LDA gives the (110) zinc blende InP surface (10.3 Å thick layer) a theoretical band gap of 0.91 eV. Experiment gives bulk InP (F-43m) a band gap of 1.35 eV (300 K).
GGA-PBE gives the (010) facet of herzenbergite (SnS) (10.1 Å thick layer) a theoretical band gap of 0.93 eV. Experimentally, bulk SnS (orthorhombic, Pnma) has a band gap of 1.08 eV (single crystal, 300 K, indirect, optical absorption).
r²SCAN gives diamond cubic Si a theoretical band gap of 0.78 eV. Experimentally, Si (Fd-3m) has a band gap of 1.1 eV (crystalline).
HSE06@PBE gives the (10-10) 2H-SiC surface (13.4 Å thick hydrogen-passivated film) a theoretical band gap of 3.58 eV. In experiments on bulk SiC (2H, P63mc), the band gap is 3.3 eV (indirect).
PBE0@PBE gives sylvite (KCl) a theoretical band gap of 7.37 eV. Experimentally, KCl (Fm-3m) has a band gap of 8.4 eV (direct).
HSE06@PBE gives the (100) surface of Te8S in C2 (7.4 Å film) a theoretical band gap of 1.25 eV.
GLLB-SC predicts that the (11-20) SnPbSSe surface in R3m, #160 (8.4 Å thick layer) has a theoretical band gap of 1.96 eV.
r²SCAN predicts that Ru2TaTi in P4/mmm, #123 has a theoretical band gap of 0.00 eV.
HSE06@PBE gives a two-dimensional (2D) nanosheet of ZrHf2S6 in P-31m, #162 (4L) a theoretical band gap of 1.93 eV.
RPBE predicts that TiGeO4 in Cmmm, #65 has a theoretical band gap of 1.36 eV.
GGA-PBE gives the (001) surface of stishovite (SiO2) in P42/mnm (6.7 Å film) a theoretical band gap of 2.26 eV. In experiments on bulk SiO2 (P42/mnm), the optical gap is 8.75 eV (single crystal, 290 K, optical absorption threshold).
LDA gives ordered Hg0.5Mg0.5Te in R3m, #160 a theoretical band gap of 0.16 eV.